First-principles data

1. α-H2Mg(001) slab [P42/mnm], 4.5 Å thin film: r2SCAN+D4 calculated energy gap 3.68 eV
2. Ge6Nb2Ta [C222]: PBE calculated energy gap 0.00 eV
3. ClKO3 phase II(11-20) slab [R3m], 8.6 Å thin film: HSE06@PBE calculated energy gap 6.73 eV; vs measured: bulk ClKO3 (P21/m): band gap 8.0 eV (reflection and photoemission yield spectra)
4. HfTiS2Se2 [P2/m], sheet, 3 layers: WC calculated energy gap 0.00 eV
5. InGaS2 [R3m], sheet, 2 layers: HSE06@PBE calculated energy gap 2.15 eV
6. AsB [P63/mmc], two-dimensional structure, 2 ML: rVV10 calculated energy gap 0.37 eV; vs measured: bulk AsB (cubic (zinc blende), F-43m): band gap 1.82 eV (single crystal, 300 K, UV-visible absorption)
7. Br2NbP2Sc [Pm], two-dimensional structure, 1 monolayer: HSE03 calculated energy gap 1.56 eV
8. WTiSi2 [P-6m2]: PBE calculated energy gap 0.00 eV
9. MoSSe [Cm], sheet, 1 layer: HSE06@PBE calculated energy gap 2.00 eV; vs measured: MoSSe (P3m1): optical gap 1.68 eV (film, 1 layer, photoluminescence)
10. BaCl2 [P-62m]: HSE06@PBE calculated energy gap 5.83 eV
11. Sb2SrZn2(11-20) slab [P-3m1], 4.5 Å thin film: PBEsol calculated energy gap 1.20 eV; vs measured: bulk Sb2SrZn2 (P-3m1): band gap 0.27 eV (polycrystal, thermal gap from the Seebeck maximum)
12. Co2NiSi2V(100) slab [Pmn21], 3.6 Å thin film: rVV10 calculated energy gap 0.00 eV
13. P-AuBr, two-dimensional structure, 1 monolayer: HSE06@PBE calculated energy gap 2.92 eV
14. Br2Cu [C2/m], two-dimensional structure, 2 ML: PBE+D3(BJ) calculated energy gap 0.00 eV
15. ordered In0.5Al0.5N(110) slab [I-42d], 9.9 Å thin film: HSE06 calculated energy gap 2.23 eV; vs measured: In0.5Al0.5N (alloy, wurtzite, P63mc): optical gap 2.56 eV (film, sputtered on sapphire, degenerate n-type 10^20-10^21 cm-3, Burstein-Moss shifted)
16. HfO4Sn(110) slab [I41md], 9.6 Å thin film: HSE06@PBE calculated energy gap 4.08 eV
17. AuPt [P4/mmm]: optB88-vdW calculated energy gap 0.00 eV; vs measured: Au0.5Pt0.5 (alloy): band gap 0 eV (metallic, no gap)
18. GaAlN2 [P4/mmm], (110) surface, 18.6 Å film: PBE0@PBE calculated energy gap 2.70 eV
19. AgAsHgS3 [Cc]: optB88-vdW calculated energy gap 1.02 eV; vs measured: band gap 1.9 eV (powder)
20. MgO(110) slab [Fm-3m], 15.0 Å thin film: PBE calculated energy gap 2.12 eV; vs measured: bulk MgO (magnesia, Fm-3m): band gap 7.8 eV
21. MgGeO2 [Pnma], (001) surface, 5.0 Å film: PBE0@PBE calculated energy gap 4.75 eV
22. BiGaZr2(010) slab [Amm2], 5.9 Å thin film: PBEsol calculated energy gap 0.00 eV
23. PtS4Sn [P2/m], two-dimensional structure, 2 ML: r2SCAN+rVV10 calculated energy gap 1.41 eV
24. KLaO6Sn2 [Amm2]: HSE06@PBE calculated energy gap 2.72 eV
25. ordered GeS0.25Te0.5Se0.25 [Pm]: HSE06@PBE calculated energy gap 1.16 eV
26. B20 GaPt(001) slab, 9.9 Å thin film: LDA calculated energy gap 0.00 eV; vs measured: bulk GaPt (B20, P213): band gap 0 eV (a metal, no gap)
27. Si2W, (0001)-oriented film, approx. thickness 9 Å, Sn instead of the outermost Si: HSE06+D3(BJ)-ATM calculated energy gap 0.00 eV
28. CGeSi2(11-20) slab [R3m], 3.4 Å thin film: PBEsol calculated energy gap 0.64 eV
29. HfO4V(010) slab [Cmmm], 13.3 Å thin film: PBE calculated energy gap 0.00 eV
30. zinc-blende CSn: HSE06 calculated energy gap 1.64 eV
31. RbLuSe2 [R-3m], (11-20) surface, 6.2 Å film: HSE06@PBE calculated energy gap 2.45 eV
32. NiAl, (110) film, about 14 Å thick, with Ti for the outermost Al: LDA calculated energy gap 0.00 eV